At the DFT (LDA) level, KCoO₂ in #67 ((001) plane strained biaxially by +1%) shows a volume per atom of 13 Å³ per atom. As measured, unstrained KCoO2 (P4/nmm) has a volume of 14.36 Å³/atom (diffraction).
At the Stillinger-Weber (force field) level, wurtzite cadmium sulfide shows a volume per atom of 25 Å³ per atom. In the lab, CdS (P63mc) shows a volume of 25.12 Å³/atom (diffraction).
According to r2SCAN+rVV10, AgCuSnBi in #156 has a density of states N(E) averaged over approximately E_F ± 0.2 eV of 0.373 states/eV per atom and an average band velocity magnitude at E_F of 8.721 10⁵ m/s.
At the SevenNet-l3i5 (machine-learned potential) level, Bi₂RuFeO₆ in #146 ((0001) plane strained biaxially by -1.5%) shows a volume per atom of 13 Å³ per atom.
At the PET-OMat-S (machine-learned potential) level, NiCu2Ru in P4/mmm (remark: without LO-TO splitting) shows a highest-frequency Γ mode without LO–TO splitting of 249 1/cm.
According to PBE+U, GdNi₁₀Si₂ in #71 has a lattice constant a of 4.770 angstrom, a length of lattice vector b of 7.984 angstrom and a length of lattice vector c of 8.245 angstrom.
According to DFT (LDA), α-titanium nitride bromide in #59 ((001) plane strained biaxially by -0.75%) has a strain-induced change in total energy of 1.540 meV per atom and an average of the two in-plane principal stresses (tension taken as positive) of -1.961 GPa.
At the DFT-PBEsol level, MgIn₂TiO₆ in #123 shows a volume per atom of 11 Å³ per atom.
According to HSE06@PBE, NaBeSb in #194 ((0001) biaxial strain, ε_∥ = -2.4%, ε_⊥ = 0) has a calculated bandgap energy of 1.3 eV.
According to MACE-MPA-0 (machine-learned potential), Ta₃GeO₈ in #121 has a ΔH_f of -2.5 eV per atom.
At the PBEsol+D3(BJ) level, magnesium telluride (MgTe) in #216 (remark: without LO-TO splitting) shows a highest-frequency Γ mode without LO–TO splitting of 259 1/cm. When MgTe (phase not stated) is measured, the zone-centre TO phonon is 235 cm⁻¹ (300 K, Raman spectroscopy).
According to DFT-PBEsol, CoS in P63/mmc (at 2 GPa) has a density of states N(E) averaged over approximately E_F ± 0.2 eV of 0.777 states/eV per atom and an average band velocity magnitude at E_F of 3.066 10⁵ m/s.
According to DFT-r2SCAN, Na₂Li₂TeSe₃ in #156 (pressure: 1 GPa) has a calculated bandgap energy of 0.4 eV.
According to GFN1-xTB (tight binding), wurtzite boron nitride (under uniaxial strain of +1.2% in the [11̄00] direction) has a calculated E_g^dir of 9.377 eV. In experiments on BN (hexagonal (h-BN), P63/mmc), the smallest direct gap is 6.4 eV (film, 300 K, photocurrent spectroscopy).
At the DFT-PBE level, InGaAl₂O₆ in #146 ((0001) plane strained biaxially by +1.6%) shows an effective mass of electrons of 0.26 m_0.
According to revPBE, CoFe in #166 has a net spin moment of 2.1 μB per atom. In experiments on CoFe (Pm-3m), the saturation moment per atom is 2.5 μB (0 K).
At the PW91 level, cubic perovskite yttrium orthoaluminate in #221 shows a calculated E_g^dir of 3.463 eV.
According to DFT-PBEsol, ScZrCo2In in Cmmm (at 7.5 GPa) has a calculated bandgap energy of 0.0 eV.
At the DFT (LDA) level, copper(I) tetrabromoaluminate (CuAlBr₄) in #65 shows a calculated E_g^dir of 0.721 eV. Experiment gives CuAlBr4 (P-42c) an optical gap of 4.39 eV (powder, diffuse reflectance onset).
According to DFT-PBEsol, Ga₃V₃N₈ in #174 (under uniaxial strain of +1.5% in the [0001] direction) has a mean lateral strain ε_lat of -0.473 %.
According to DFT-PBEsol, ferroelectric lithium tantalate ((112̄0) biaxial strain, ε_∥ = +2.4%, ε_⊥ = 0) has a calculated bandgap energy of 3.5 eV. Measurements on unstrained LiTaO3 (R3c) find a band gap of 4.7 eV.
According to PET-OMAD-S+D3(BJ) (machine-learned potential), YScSi₂O₇ in #5 has a volume per atom of 12 Å³ per atom.
At the r2SCAN+D3(BJ)-ATM level, In₂PAs in #31 shows a ΔH_f of -0.4 eV per atom.
According to DFT-PBEsol, Zr₂CoAuSn₂ in #160 (using the Zr₂IrAuSn₂ cell parameters) has a mean NN distance of 2.656 angstrom and an average distance from the Co site to its 8 nearest neighbors of 2.686 angstrom.
According to vdW-DF-C09, BiRuLa₂O₆ in #146 (pressure: 10 GPa) has a net spin moment of 0.1 μB per atom.
At the DFT-r2SCAN level, ScInAlN3 in P3m1 shows an effective mass of electrons of 0.68 m_0.
According to DFT-PBEsol, PbSnS2 in R-3m has a K_0 of 60 GPa.
According to DFT (LDA), ZrN in P63/mmc (-0.5% biaxial strain in the (0001) plane) has a density of states N(E) averaged over approximately E_F ± 0.2 eV of 0.278 states/eV per atom.
At the DFT-PBEsol level, TiNbCN in P-6m2 shows a K_0 of 244 GPa.
According to DFT-PBEsol, ScBi₂FeO₆ in #146 (pressure: 20 GPa) has a calculated bandgap energy of 0.0 eV.
At the DFT-PBE level, a sheet of MoSTe (uniaxially strained by -1% along a shortest lattice vector) (remark: doubtful) shows an IP of 5.8 eV.
At the rSCAN level, a sheet of BiScTe3 shows a calculated E_g^dir of 0.732 eV.